DFT results

HfPt$_2$Se$_5$Te (No. 156) by r2SCAN+D3(BJ) → lowest optical-branch frequency at the BZ center (negative for an imaginary mode) 19.94 1/cm
Ag$_2$ZnSnS$_4$ (No. 121) by r²SCAN → formation energy from the elements -0.50 eV atom⁻¹
T′-La2CuO4 (I4/mmm), +3% biaxial strain in the (110) plane, other dimensions held by r²SCAN (remark: without LO-TO splitting) → maximum zone-center phonon frequency (no LO-TO splitting) 466 1/cm [observed: unstrained La2CuO4 (Cmce): highest zone-centre phonon 684 cm⁻¹ (10 K, infrared reflectance with Kramers-Kronig analysis)]
Nb$_2$Ru (No. 139) by r²SCAN → Θ$_D$ (elastic) 344.4 K
CaAuLiGe2 (I-4m2) by r²SCAN → crystallographic density D$_x$ 6.699 g/cm^3, avg. NN distance r$_{NN}$ 2.643 Å, a-axis lattice constant 4.203 Å, unit cell dimension c 10.93 Å, average distance from the Li site to its 4 nearest neighbors 2.599 Å
Zr$_3$RhCu$_2$Al$_3$ (No. 189) by HSE12s+SOC → V/N 16.8 Å3/atom
GaScIn$_2$N$_4$ (No. 8) by HSE06 → formation energy from the elements -0.34 eV atom⁻¹
CsAlSeS (Ama2), -0.5% uniaxial strain along [001] by r²SCAN → lowest optical-branch frequency at the BZ center (negative for an imaginary mode) 28.51 1/cm, mean clamped-ion dielectric constant 3.182, orientationally averaged refractive index in the long-wavelength limit 1.784